Calculated properties

Task: estimate the PBEsol, harmonic, on the crystal relaxed again in that result for chalcopyrite copper gallium sulfide (remark: without LO-TO splitting).
Answer: highest Γ-point phonon frequency 357 cm⁻¹
Measurements on CuGaS2 (I-42d) find a highest zone-centre phonon of 372 cm⁻¹ (chalcopyrite, Raman spectroscopy).

Task: estimate the vdW-DF2 result for SmBiW$_2$O$_9$ [Pnma, no. 62].
Answer: formation energy per atom -2.65 eV atom⁻¹

Task: estimate the MS2 result for NaYbP2S6 [P-1] (remark: in its own antiferromagnetic order).
Answer: total magnetic moment per atom 0.00 μB per atom

Task: estimate the SCAN result for ErAu$_2$ [I4/mmm, no. 139].
Answer: atomic volume 19.7 A^3/atom
As measured, it has a volume of 19.94 Å³/atom (diffraction).

Task: estimate the vdW-DF2 result for orthorhombic osmium diboride [Pmmn, no. 59].
Answer: compression modulus 267 GPa
When it is measured, the bulk modulus is 365 GPa (X-ray diffraction under pressure).

Q: What does r2SCAN0 give for calcium titanium silicate [C2/c, no. 15]?
A: The polycrystalline shear modulus G is 81.4 GPa, the effective isotropic Young modulus Y is 206 GPa, the Poisson's ratio (polycrystalline average) is 0.265, the C$_{11}$ is 221 GPa, the C$_{12}$ is 85.3 GPa and the C$_{13}$ is 70.1 GPa.

Task: estimate the BLYP result for alpha-niobium dioxide [I4$_1$/a, no. 88].
Answer: C$_{33}$ 328 GPa, C$_{44}$ 85.8 GPa and C$_{66}$ 57.7 GPa
Experimentally, it has a C33 of 388 GPa (low-temperature phase (distorted rutile), single crystal, low temperature), a C44 of 94 GPa (295 K, ultrasonic velocities) and a C66 of 57 GPa (low-temperature phase (distorted rutile), single crystal, low temperature).

Q: What does B3LYP give for defect chalcopyrite cadmium indium telluride?
A: The formation energy per atom is -0.56 eV atom⁻¹.